Computed values

Crystal  Space group  System  Theory  Atomic volume [Å3/atom]  experiment
Mg₂STe  No. 156  -  rSCAN  27.8  -
TiSiC₂  No. 115  at 1.5 GPa  r2SCAN meta-GGA  11.7  -
Rb2SnGeSbBi  Cm  -  PET-OMat-S+D3(BJ) (machine-learned potential)  37.0  -
CdInAsS  R3m  -1.5% uniaxial strain along [0001]  MACE-MPA-0 (machine-learned potential)  27.9  -
GdTaSbO  No. 129  -  r2SCAN meta-GGA  20.0  -
NaSrAt₃  No. 194  at 3 GPa  rev-vdW-DF2  43.3  -
Ga₂AlP₂As  No. 44  +2% biaxial strain in the (010) plane  r2SCAN meta-GGA  21.7  -
Ru₅Ge₂Si₃  No. 123  -  r2SCAN meta-GGA  12.9  -
Au₅Al  No. 123  -  LAK  18.4  -
Hf₃ZrNi₂Ga₆  No. 160  -  SevenNet-0 (machine-learned potential)  16.0  -
AgTlSe₂  No. 166  -  PET-MAD-S 1.6 (machine-learned potential)  23.4  AgTlSe2 (P-31m): volume 28.01 Å³/atom (diffraction)
Sc₂TeSe  No. 187  +1.5% uniaxial strain along [0001]  SG4  22.1  -
Zn₃S₂Se  No. 160  +4.5% biaxial strain in the (0001) plane  PBEsol+U  21.0  -
La₂Pt₂SbAs  No. 12  -  MS0  23.6  -
CdZn₄O₅  No. 160  +1% biaxial strain in the (0001) plane  r2SCAN meta-GGA  12.7  -
chalcopyrite MgSiP₂  -  +1% uniaxial strain along [100]  DFT (PBEsol)  20.7  unstrained MgSiP2 (I-42d): volume 20.65 Å³/atom (diffraction)